We ran PBE0 on As1 Cs1 Na2 [#225] and found that its computed minimum vertical band gap is 1.802 eV.

When Se2 Te1 [#166] (+0.5% [1-100] uniaxial strain) is calculated with r²SCANh (remark: doubtful), the computed minimum vertical band gap is 0.533 eV.

We ran DD-PBE0 on Cu2 S2 Se2 Si1 Zn1 [#42] (pressure: 6 GPa) and found that its computed minimum vertical band gap is 2.077 eV.

We ran HSE06 on Pb3 S1 Sn1 Te3 [#25] and found that its computed minimum vertical band gap is 0.462 eV.

We ran HSE06 on MgZn4SeTe4 [Imm2] (-1.2% uniaxial strain along [001]) and found that its computed minimum vertical band gap is 2.289 eV.

We ran HSE06 on Cu1 Li5 O4 [#12] and found that its computed minimum vertical band gap is 3.112 eV.

When ordered AlAs0.25P0.75 [#156] is calculated with LDA, the computed minimum vertical band gap is 2.001 eV.

When InGa3Sb4 [Amm2] is calculated with HSE06, the computed minimum vertical band gap is 0.365 eV. Experiment gives Ga0.75In0.25Sb (alloy, F-43m) a band gap of 0.5 eV (polycrystal, 300 K, electrical and optical).

We ran HSE06 on BeAg2PbSe4 [I-4] (on the lattice of BeAg2GeSe4) and found that its computed minimum vertical band gap is 0.909 eV.

When CuPt-ordered GaAlAs2 [R3m] (+0.75% biaxial strain in the (0001) plane) is calculated with r²SCAN, the computed minimum vertical band gap is 1.174 eV.

When Ba3 Nb2 O9 Sr1 [#164] (+3% uniaxial deformation along [11-20], cell otherwise fixed) is calculated with evGW0@r²SCAN, the computed minimum vertical band gap is 4.843 eV.

We ran N12 on RbCdIrH6 [F-43m] and found that its computed minimum vertical band gap is 2.789 eV.

When Au1 Cl3 Cs1 K3 [#221] (under biaxial strain of +1.5% in the (111) plane) is calculated with HISS+SOC, the computed minimum vertical band gap is 4.517 eV.

When B8 magnesium oxide is calculated with r²SCAN0, the computed minimum vertical band gap is 7.556 eV. In experiments on MgO (Fm-3m), the band gap is 7.8 eV.

We ran mBJ on Hg1 K2 Se4 Si1 [#121] and found that its computed minimum vertical band gap is 2.658 eV.

We ran DD-PBE0 on Bi1 In1 O6 Sb1 Sc1 [#146] (pressure: 6 GPa) and found that its computed minimum vertical band gap is 4.211 eV.

When ordered MgSe0.5Te0.5 [#123] (+3.38% shear, axes [100] and [001]) is calculated with MS2, the computed minimum vertical band gap is 1.201 eV.

We ran N12-SX on ordered In0.8Ga0.2P0.8Sb0.2 [#44] (pressure: 3 GPa) and found that its computed minimum vertical band gap is 1.191 eV.

When beta-gallium selenide (pressure: 0.5 GPa) is calculated with vdW-DF2 (remark: doubtful: the gap is so narrow that the bands may be crossed or inverted), the computed minimum vertical band gap is 0.059 eV. In experiments on GaSe (P63/mmc) at ambient pressure, the smallest direct gap is 1.97 eV (powder, diffuse reflectance).

We ran LDA on K2 Mg1 Se4 Sn1 [#82] and found that its computed minimum vertical band gap is 1.763 eV.

We ran PBE0 on K1 Li1 S2 Zn1 [#119] and found that its computed minimum vertical band gap is 4.419 eV.

We ran LC-ωPBE on KScGeBr3Cl3 [P1] and found that its computed minimum vertical band gap is 9.158 eV.

When Be1 Cd1 Mg1 Se4 Zn1 [#82] is calculated with evGW0@r²SCAN, the computed minimum vertical band gap is 3.395 eV.

When wurtzite indium phosphide (+1.5% [1-100] uniaxial strain) is calculated with HSE06, the computed minimum vertical band gap is 1.388 eV, the E_strain is 1.620 meV/atom and the uniaxial stress σ (positive in tension) is 1.405 GPa. As measured, InP (P63mc) has a band gap of 1.42 eV (nanostructure, 300 K, photoluminescence).

We ran HSE06 on B2 N1 P1 [#122] (+2% uniaxial deformation along [100], cell otherwise fixed) and found that its computed minimum vertical band gap is 3.191 eV.

When P1 S2 Te1 [#1] is calculated with HSE06+D3(BJ), the computed minimum vertical band gap is 1.572 eV.

When Ba4CaSe5 [R-3m] (on the lattice of Ba4CaTe5) is calculated with r²SCANh, the computed minimum vertical band gap is 3.292 eV.

When zinc orthotitanate (Zn2TiO4) [#164] is calculated with GW (G0W0 from HSE06), the computed minimum vertical band gap is 5.240 eV. When Zn2TiO4 (cubic inverse spinel, Fd-3m) is measured, the optical gap is 3.56 eV (direct Tauc plot, phase assigned within multiphase powder, diffuse reflectance Tauc plot).

When Cs5 Cu1 O2 Te1 [#123] (pressure: 1.5 GPa) is calculated with TPSSh, the computed minimum vertical band gap is 1.841 eV.

When Hg1 Li2 Se2 [#139] is calculated with HSE06, the computed minimum vertical band gap is 1.393 eV.

When trifluorosilane (SiHF3) [#36] (pressure: 4.5 GPa) is calculated with HSE06+D3, the computed minimum vertical band gap is 10.19 eV.

When ZrGeO4 [I41/a] (+0.75% biaxial strain in the (001) plane) is calculated with LDA, the computed minimum vertical band gap is 3.923 eV.